Relaxed structures from a DFT study of interstitial Pd in C (Fd-3m)

They can include metastable forms and reference structures, such as a clean host or a free molecule. Learned potentials proposed many of the starting structures, and made any amorphous part.

A periodic cell (C128Pd), relaxed in r2SCAN with forces of up to 0.69 eV/Å left:
129
Lattice="7.1195 -7.1195 0 7.1195 0 7.1195 0 -7.1195 7.1195" pbc="T T T"
C 4.865 -3.942 1.241
C 6.669 -5.774 1.334
C 3.099 -2.187 1.299
C 1.333 -0.43 1.317
C 3.854 -4.724 2.062
C 7.585 -8.493 2.188
C 5.85 -6.79 2.217
C 2.162 -3.063 2.177
C 6.74 -7.698 3.037
C 3.006 -3.897 3.015
C 8.423 -5.774 3.109
C 1.327 -2.214 3.085
C 4.875 -2.14 3.065
C 3.103 -0.418 3.095
C 5.255 -6.277 3.44
Pd 5.141 -4.476 3.503
C 7.539 -6.775 3.933
C 3.872 -2.961 3.87
C 7.571 -10.24 3.985
C 5.779 -8.54 3.989
C 9.325 -8.429 3.987
C 4.016 -6.789 4.04
C 2.237 -4.867 3.966
C 6.304 -6.233 4.556
C 6.68 -9.377 4.88
C 4.817 -7.725 4.942
C 8.434 -7.562 4.869
C 3.161 -5.77 4.871
C 10.215 -5.764 4.875
C 1.35 -4.001 4.874
C 8.482 -3.912 4.875
C 3.106 -2.189 4.868
C 6.673 -2.182 4.881
C 4.887 -0.414 4.879
C 6.391 -4.922 4.976
C 5.192 -4.18 5.329
C 9.306 -6.644 5.749
C 7.571 -12.003 5.766
C 5.779 -10.244 5.771
C 9.363 -10.227 5.756
C 3.963 -8.516 5.791
C 7.564 -8.466 5.762
C 11.115 -8.422 5.766
C 5.701 -6.844 5.779
C 2.238 -6.65 5.761
C 7.553 -4.663 5.798
C 4.036 -4.923 5.861
C 5.824 -3.015 5.905
C 8.471 -9.339 6.643
C 6.666 -7.585 6.645
C 8.392 -5.739 6.606
C 10.219 -3.981 6.641
C 6.678 -11.12 6.658
C 4.883 -9.347 6.653
C 3.113 -7.557 6.659
C 10.221 -7.532 6.652
C 1.345 -5.767 6.655
C 4.894 -5.844 6.705
C 12.006 -5.769 6.657
C 3.132 -3.995 6.666
C 4.886 -2.166 6.689
C 8.458 -2.183 6.663
C 6.672 -0.415 6.662
C 6.735 -3.871 6.783
C 7.563 -13.77 7.55
C 5.77 -12.003 7.548
C 9.354 -11.995 7.542
C 3.991 -10.193 7.51
C 7.577 -10.214 7.527
C 2.22 -8.416 7.54
C 5.783 -8.438 7.531
C 9.344 -8.432 7.538
C 7.543 -6.647 7.518
C 9.303 -4.868 7.513
C 11.126 -10.213 7.555
C 12.898 -8.421 7.563
C 4.002 -6.682 7.571
C 11.118 -6.648 7.553
C 5.806 -4.884 7.576
C 7.584 -3.051 7.603
C 8.479 -11.105 8.412
C 6.699 -9.278 8.385
C 10.237 -9.327 8.433
C 12.013 -7.556 8.447
C 4.893 -7.547 8.434
C 8.461 -7.525 8.418
C 3.109 -5.774 8.444
C 6.679 -5.771 8.444
C 10.216 -5.748 8.415
C 4.894 -4 8.443
C 8.442 -3.968 8.433
C 6.68 -2.207 8.449
C 5.831 -10.123 9.237
C 9.328 -13.772 9.334
C 7.591 -11.989 9.305
C 11.115 -12.004 9.33
C 9.349 -10.21 9.319
C 12.903 -10.237 9.326
C 11.123 -8.452 9.326
C 3.994 -8.404 9.3
C 7.575 -8.404 9.305
C 5.781 -6.657 9.328
C 9.354 -6.644 9.318
C 7.569 -4.88 9.326
C 6.852 -10.964 10.078
C 10.221 -11.117 10.216
C 12.006 -9.372 10.212
C 8.479 -9.282 10.2
C 10.243 -7.557 10.211
C 6.678 -7.537 10.213
C 4.889 -5.771 10.218
C 8.465 -5.766 10.214
C 6.677 -4.004 10.217
C 11.109 -13.771 11.106
C 9.319 -11.994 11.117
C 12.9 -12.006 11.107
C 7.608 -10.153 11.084
C 11.109 -10.24 11.107
C 5.772 -8.419 11.106
C 9.352 -8.426 11.098
C 7.569 -6.652 11.104
C 12.007 -11.125 11.996
C 10.219 -9.345 11.997
C 8.464 -7.535 11.992
C 6.677 -5.769 11.996
C 12.899 -13.771 12.888
C 11.108 -12.001 12.884
C 9.347 -10.194 12.879
C 7.566 -8.416 12.886

A periodic cell (C128Pd, charge -1, net moment 1 μB), relaxed in r2SCAN with forces of up to 0.73 eV/Å left:
129
Lattice="7.1195 -7.1195 0 7.1195 0 7.1195 0 -7.1195 7.1195" pbc="T T T"
C 4.867 -3.934 1.246
C 6.666 -5.772 1.335
C 3.1 -2.183 1.296
C 1.33 -0.428 1.316
C 3.875 -4.722 2.067
C 7.587 -8.493 2.19
C 5.849 -6.785 2.22
C 2.168 -3.064 2.178
C 6.741 -7.696 3.037
C 3.021 -3.892 3.015
C 4.871 -2.13 3.045
C 8.411 -5.766 3.107
C 1.332 -2.215 3.085
C 3.1 -0.412 3.091
C 5.258 -6.29 3.45
Pd 5.1 -4.505 3.561
C 7.534 -6.773 3.939
C 3.889 -2.944 3.851
C 7.575 -10.241 3.985
C 5.78 -8.542 3.988
C 9.328 -8.426 3.987
C 4.017 -6.8 4.043
C 2.245 -4.866 3.966
C 6.298 -6.244 4.57
C 6.681 -9.378 4.878
C 4.812 -7.735 4.946
C 8.435 -7.559 4.866
C 3.16 -5.778 4.873
C 10.212 -5.761 4.872
C 1.355 -4.001 4.872
C 8.472 -3.915 4.871
C 3.116 -2.188 4.857
C 6.667 -2.186 4.88
C 4.888 -0.415 4.875
C 6.389 -4.942 5.024
C 5.223 -4.214 5.366
C 9.308 -6.642 5.75
C 7.571 -12.001 5.764
C 5.779 -10.244 5.77
C 9.37 -10.225 5.751
C 3.96 -8.521 5.793
C 7.566 -8.466 5.76
C 11.117 -8.422 5.765
C 5.695 -6.861 5.78
C 2.233 -6.654 5.762
C 7.559 -4.668 5.803
C 4.035 -4.932 5.862
C 5.83 -3.021 5.907
C 8.472 -9.339 6.64
C 6.665 -7.588 6.646
C 8.399 -5.736 6.612
C 10.219 -3.977 6.639
C 6.678 -11.12 6.656
C 4.88 -9.348 6.653
C 3.109 -7.56 6.66
C 10.223 -7.531 6.653
C 4.888 -5.854 6.707
C 1.343 -5.767 6.654
C 12.007 -5.765 6.658
C 3.135 -3.999 6.661
C 4.89 -2.171 6.686
C 8.457 -2.183 6.662
C 6.672 -0.415 6.66
C 6.743 -3.871 6.79
C 7.56 -13.767 7.549
C 9.356 -11.993 7.536
C 3.992 -10.194 7.51
C 7.576 -10.213 7.524
C 2.217 -8.416 7.539
C 5.783 -8.435 7.528
C 9.346 -8.433 7.537
C 7.545 -6.647 7.517
C 9.31 -4.868 7.516
C 5.769 -11.997 7.551
C 11.127 -10.215 7.552
C 12.897 -8.421 7.561
C 3.997 -6.683 7.57
C 11.12 -6.646 7.555
C 5.808 -4.886 7.579
C 7.588 -3.051 7.607
C 8.479 -11.11 8.407
C 6.69 -9.275 8.379
C 10.238 -9.329 8.433
C 12.017 -7.555 8.449
C 4.891 -7.542 8.428
C 8.462 -7.524 8.417
C 3.106 -5.772 8.442
C 6.681 -5.771 8.445
C 10.225 -5.741 8.419
C 4.895 -4.001 8.441
C 8.447 -3.968 8.435
C 6.682 -2.206 8.45
C 5.823 -10.118 9.233
C 9.321 -13.766 9.334
C 7.577 -11.97 9.301
C 11.113 -12.003 9.329
C 9.346 -10.21 9.317
C 12.904 -10.237 9.325
C 11.124 -8.453 9.325
C 3.995 -8.393 9.294
C 7.573 -8.404 9.302
C 5.781 -6.656 9.326
C 9.359 -6.644 9.318
C 7.573 -4.881 9.328
C 6.854 -10.914 10.031
C 10.217 -11.117 10.214
C 12.006 -9.372 10.211
C 8.476 -9.281 10.202
C 10.244 -7.56 10.214
C 6.677 -7.535 10.212
C 4.888 -5.769 10.218
C 8.471 -5.764 10.215
C 6.679 -4.003 10.217
C 11.108 -13.77 11.106
C 9.31 -11.992 11.114
C 12.901 -12.006 11.106
C 7.594 -10.153 11.07
C 11.106 -10.241 11.105
C 5.771 -8.42 11.099
C 9.35 -8.426 11.095
C 7.57 -6.65 11.101
C 12.005 -11.124 11.995
C 10.216 -9.346 11.997
C 8.462 -7.537 11.991
C 6.678 -5.769 11.996
C 12.897 -13.771 12.887
C 11.107 -12.001 12.884
C 9.341 -10.195 12.874
C 7.563 -8.418 12.883

A periodic cell (C128Pd, charge +1, net moment 1 μB), relaxed in r2SCAN with forces of up to 0.32 eV/Å left:
129
Lattice="7.1195 -7.1195 0 7.1195 0 7.1195 0 -7.1195 7.1195" pbc="T T T"
C 6.656 -5.789 1.312
C 4.912 -4.015 1.315
C 3.121 -2.228 1.32
C 1.329 -0.448 1.315
C 5.752 -6.778 2.14
C 7.558 -8.5 2.176
C 3.961 -4.934 2.173
C 2.232 -3.126 2.208
C 4.643 -6.116 2.9
C 6.659 -7.68 3.022
C 8.427 -5.795 3.105
C 3.11 -4.022 3.101
C 1.335 -2.249 3.086
C 4.904 -2.194 3.091
C 3.109 -0.445 3.09
Pd 5.646 -4.867 3.72
C 7.55 -6.859 3.897
C 7.558 -10.258 3.973
C 5.752 -8.529 3.957
C 9.344 -8.473 3.974
C 3.915 -6.79 3.962
C 2.218 -4.91 3.978
C 3.99 -3.079 3.993
C 6.54 -6.324 4.762
C 6.663 -9.382 4.861
C 4.815 -7.685 4.864
C 8.453 -7.62 4.851
C 3.105 -5.803 4.857
C 10.222 -5.782 4.866
C 1.33 -4.021 4.866
C 8.55 -3.884 4.893
C 3.094 -2.211 4.871
C 6.685 -2.179 4.873
C 4.886 -0.432 4.867
C 6.848 -5.105 5.043
C 4.789 -3.837 5.037
C 9.311 -6.662 5.733
C 7.559 -12.024 5.758
C 5.775 -10.257 5.758
C 9.336 -10.247 5.753
C 3.974 -8.504 5.762
C 7.555 -8.495 5.751
C 11.105 -8.437 5.753
C 5.693 -6.861 5.759
C 2.22 -6.677 5.762
C 3.999 -4.897 5.767
C 5.786 -3.04 5.805
C 7.718 -4.627 5.908
C 6.671 -11.137 6.647
C 8.448 -9.363 6.639
C 6.652 -7.619 6.648
C 10.205 -7.558 6.63
C 4.907 -5.803 6.622
C 12.004 -5.789 6.646
C 4.891 -9.369 6.655
C 3.114 -7.571 6.65
C 1.33 -5.789 6.651
C 8.456 -5.747 6.651
C 3.1 -4.015 6.656
C 10.248 -3.999 6.66
C 6.701 -3.891 6.738
C 4.879 -2.188 6.663
C 8.469 -2.193 6.666
C 6.669 -0.436 6.652
C 7.558 -13.793 7.546
C 5.778 -12.024 7.54
C 9.342 -12.02 7.533
C 7.561 -10.241 7.527
C 11.116 -10.239 7.53
C 5.781 -8.468 7.536
C 9.327 -8.458 7.521
C 12.897 -8.461 7.528
C 4.006 -6.677 7.533
C 7.537 -6.661 7.505
C 11.101 -6.687 7.515
C 5.8 -4.89 7.526
C 9.345 -4.893 7.541
C 4.011 -10.244 7.555
C 2.229 -8.442 7.552
C 7.574 -3.062 7.591
C 8.471 -11.127 8.407
C 10.222 -9.36 8.411
C 6.678 -9.312 8.396
C 4.895 -7.564 8.423
C 8.435 -7.555 8.399
C 11.99 -7.619 8.378
C 3.111 -5.789 8.425
C 6.67 -5.783 8.416
C 10.199 -5.8 8.399
C 4.888 -4.017 8.415
C 8.46 -4.001 8.443
C 6.673 -2.227 8.435
C 9.335 -13.795 9.325
C 7.59 -11.994 9.308
C 11.115 -12.021 9.312
C 12.894 -10.256 9.308
C 5.82 -10.168 9.293
C 9.344 -10.232 9.308
C 11.098 -8.493 9.298
C 4.003 -8.446 9.319
C 7.564 -8.428 9.299
C 5.778 -6.669 9.309
C 9.313 -6.688 9.3
C 7.56 -4.9 9.314
C 6.887 -10.877 10.084
C 10.222 -11.134 10.202
C 11.991 -9.389 10.191
C 8.483 -9.293 10.198
C 10.171 -7.625 10.195
C 6.672 -7.549 10.199
C 4.887 -5.787 10.202
C 8.444 -5.791 10.2
C 6.668 -4.02 10.202
C 11.113 -13.789 11.095
C 9.331 -12.005 11.118
C 12.895 -12.023 11.094
C 11.11 -10.256 11.095
C 7.636 -10.132 11.093
C 9.332 -8.458 11.094
C 5.784 -8.429 11.099
C 7.558 -6.672 11.095
C 12.006 -11.14 11.986
C 10.237 -9.345 11.991
C 8.453 -7.557 11.987
C 6.669 -5.787 11.986
C 12.896 -13.79 12.878
C 11.117 -12.019 12.879
C 9.396 -10.18 12.894
C 7.568 -8.428 12.889
